Simulation summary

crystal & space group & case & lab value & method & remark & result \\
\hline
SnWO$_{5}$ & Pmn2$_{1}$ & -1% biaxial strain in the (001) plane & - & vdW-DF2 & - & mean electron effective mass 0.63 electron masses \\
VMn$_{12}$Fe$_{10}$B$_{6}$ & F-43m & - & - & DFT-PBE & - & lattice constant a 10.48 Å \\
WMoS$_{2}$Se$_{2}$ & Pm & -1.5% biaxial strain in the (001) plane & WMoS2Se2 (alloy, P63/mmc): optical gap 1.74 eV (nanostructure, UV-Vis absorbance) & GLLB-SC & - & theoretical smallest direct gap 1.714 eV \\
Al$_{3}$BiAs$_{2}$O$_{12}$ & C2 & - & - & SevenNet-l3i5 (machine-learned potential) & - & formation energy -1.81 eV per atom \\
InAl$_{2}$As$_{3}$ & P3m1 & -2% biaxial strain in the (0001) plane & - & GFN1-xTB (tight binding) & - & volume 22.6 Å³ per atom \\
CdHg5Te6 & C2 & +3% biaxial strain in the (001) plane, other dimensions held & - & DFT (LDA) & doubtful: the gap is so narrow that the bands may be inverted & hole mass (harmonic mean over directions) 0.503 m_e \\
Sn$_{3}$Ge$_{3}$N$_{8}$ & P-6 & -1% biaxial strain in the (0001) plane & - & DFT-PBEsol & - & volume 14.0 Å³ per atom \\
InNO$_{4}$ & P3$_{2}$21 & -1% uniaxial strain along [11-20] & - & HSE06@PBE & - & theoretical band gap 3.36 eV \\
Bi$_{2}$Te$_{3}$ (bismuth(III) telluride) & R-3m & -1.5% biaxial strain in the (0001) plane & unstrained Bi2Te3 (tetradymite, R-3m): electron mass 0.58 m_e (density-of-states) & DFT-PBEsol & doubtful: the gap is so narrow that the bands may be inverted & mean electron effective mass 0.08 electron masses \\
tetragonal Sr2RuSnO6 & I4/m & -1.6% uniaxial strain along [001] & - & DFT-PBEsol & - & theoretical band gap 0.00 eV \\
SnHfO$_{3}$ & R-3 & - & - & rev-vdW-DF2 & - & volume 17.2 Å³ per atom \\
InCu7O4 & C2/m & - & - & DFT-PBE & - & mean electron effective mass 0.16 electron masses \\
CuNbO$_{3}$ & R-3c & -2% biaxial strain in the (0001) plane & unstrained CuNbO3 (C2/m): smallest direct gap 2.09 eV (powder, diffuse reflectance) & DFT-HSE06 & - & theoretical smallest direct gap 1.370 eV \\
GaAlN$_{2}$ & P3m1 & -2.4% biaxial strain in the (11-20) plane & - & DFT-PBEsol & - & theoretical band gap 2.79 eV \\
Zr$_{2}$Sn$_{2}$S$_{7}$Se & P3m1 & at 1 GPa & - & PBE+D3(BJ) & - & mean electron effective mass 0.62 electron masses \\
AgZn$_{2}$GaO$_{4}$ & P2/m & +2.4% uniaxial strain along [001], other dimensions held & - & DFT-PBEsol & - & theoretical smallest direct gap 0.673 eV \\
trigonal WVS2Se2 & P3m1 & at 1.5 GPa & - & PBE+D3(BJ) & - & net magnetic moment 0.13 μB per atom \\
TaVC2 & P4/mmm & - & - & PET-OMat-S (machine-learned potential) & - & volume 10.3 Å³ per atom \\
Nb$_{2}$O$_{5}$ (niobium(V) oxide) & Pmmn & - & Nb2O5 (C2/c): volume 11.91 Å³/atom (diffraction) & DFT (LDA) & - & volume 13.6 Å³ per atom \\
SnPt$_{2}$Se$_{6}$ & - & nanosheet & - & DFT-PBEsol & - & theoretical smallest direct gap 1.300 eV \\
MgB$_{2}$ZrO$_{6}$ & R-3 & - & - & DFT-PBEsol & - & mean electron effective mass 2.32 electron masses \\
NiPt$_{3}$GeSi$_{3}$ & Pm & -1.2% biaxial strain in the (010) plane & - & DFT-PBE & - & theoretical band gap 0.00 eV \\
Y$_{2}$O$_{3}$ (yttria) & P-3m1 & on the lattice of La2O3 & unstrained Y2O3 (cubic, Ia-3): band gap 5.6 eV & AM05 & - & theoretical band gap 3.37 eV \\
IrPt2PdSi4 & Pm & - & - & revPBE & doubtful: it includes the strain energy of another functional's geometry & formation energy -0.61 eV per atom \\
Mo$_{2}$S$_{3}$Se & P-3m1 & +1.5% shear strain between [1-100] and [11-20] & - & PBE+D3(BJ) & - & hole mass (harmonic mean over directions) 0.850 m_e; energy relative to the unstrained cell 1.056 meV/atom; shear stress 1.260 GPa \\
LiPC$_{2}$O$_{6}$ & R32 & - & - & PET-OMat-S (machine-learned potential) & - & lowest optical phonon at the zone centre (negative if imaginary) -234.8 cm⁻¹ \\
Sn2SbNbO6 & Pmm2 & on the lattice of Pb2SbNbO6 & - & optB86b-vdW & - & theoretical band gap 0.00 eV \\
beta-molybdenum digermanide & I4/mmm & +1% biaxial strain in the (001) plane & - & DFT-PBEsol & - & density of states within about 0.2 eV of the Fermi level 0.222 states/eV per atom; mean Fermi velocity 3.900 10⁵ m/s; energy relative to the unstrained cell 3.486 meV/atom; mean in-plane stress, positive in tension 3.891 GPa \\
Ga$_{2}$PAs & P-4m2 & -0.5% biaxial strain in the (100) plane & - & GFN1-xTB (tight binding) & - & volume 23.1 Å³ per atom \\
MoPtSe2Te2 & - & sheet & - & DFT (LDA) & - & density of states within about 0.2 eV of the Fermi level 0.636 states/eV per atom \\
cubic diamond (carbon) & - & +3% biaxial strain in the (110) plane & - & GFN1-xTB (tight binding) & - & energy relative to the unstrained cell 40.71 meV/atom; mean in-plane stress, positive in tension 37.07 GPa \\
PdPtS4O10 & P-1 & on the lattice of PdPtSe4O10 & - & HSE06@PBE & - & theoretical band gap 2.47 eV \\